Ag (Fm-3m); r2SCAN+D4; unit-cell parameter a: 4.084 angstrom [observed: a = 4.09 Å (fcc)]
orthorhombic Au3 Ho1 (No. 59); revTPSS; formation energy from the elements: -0.70 eV per atom
tetragonal Ge2 Na2 Se6 Zn1 (No. 140), after r2SCAN+rVV10 structural relaxation; LC-ωPBE; calculated band gap Eg: 6.91 eV [observed: Ge2 Na2 Se6 Zn1 (tetragonal): band gap 2.36 eV]
fluorite-type SrCl2 (Fm-3m); revPBE+D3; formation energy from the elements: -2.70 eV per atom [observed: formation enthalpy -828.9 kJ/mol, or -2.864 eV/atom (cubic, 298 K)]
rock-salt HfN (Fm-3m); revPBE+D3; K0: 279 GPa [observed: bulk modulus 260 GPa]
rock-salt MgS (Fm-3m); r2SCAN+D3; c33: 162 GPa; c44: 61.5 GPa; c66: 61.5 GPa
URu2Si2 (I4/mmm); hybrid DFT (HSE06); unit-cell parameter a: 4.156 angstrom; lattice parameter c: 9.517 angstrom [observed: a = 4.196, c = 9.745 Å (diffraction)]
antifluorite Mg2Si; LAK; unit-cell parameter a: 6.314 angstrom [observed: a = 6.39 Å (fluorite, X-ray powder diffraction)]
tetragonal Pb2 Pd1 (No. 140); rev-vdW-DF2; longitudinal sound speed: 2.82 km s⁻¹; transverse speed of sound: 1.24 km s⁻¹; Debye temperature θD: 144 K [observed: Debye temperature 147 K (single crystal, calorimetric, normal-state low-temperature specific heat)]
fluorite CaF2; DFT (PBEsol); formation energy from the elements: -3.96 eV per atom [observed: formation enthalpy -1215 kJ/mol (fluorite, 298 K)]
chalcopyrite CuGaS2 (I-42d); r2SCAN+D3 (remark: of the electrons alone, at long wavelengths); refractive index: 2.72; optical birefringence: 0.00901 [observed: refractive index 2.67 (chalcopyrite), size of the birefringence 0.0057 (ne < no)]
stannite Cu2ZnGeSe4 (No. 121); BEEF-vdW; unit-cell parameter a: 5.700 angstrom; lattice parameter c: 11.442 angstrom [observed: a = 5.61 Å (reported as stannite, Cu/Zn disorder likely, X-ray diffraction)]
trigonal S1 Se1 Zr1 (No. 156); revTPSS; unit-cell parameter a: 3.713 angstrom; lattice parameter c: 6.374 angstrom
olivine-type LiMgPO4; hybrid DFT (HSE06) (remark: of the electrons alone, at long wavelengths); refractive index: 1.59; optical birefringence: 0.0177
tetragonal Bi2 O2 Se1 (No. 139); HSE06+D3; calculated band gap Eg: 1.27 eV
BiCuOSe (P4/nmm); PBE0; formation energy from the elements: -0.70 eV per atom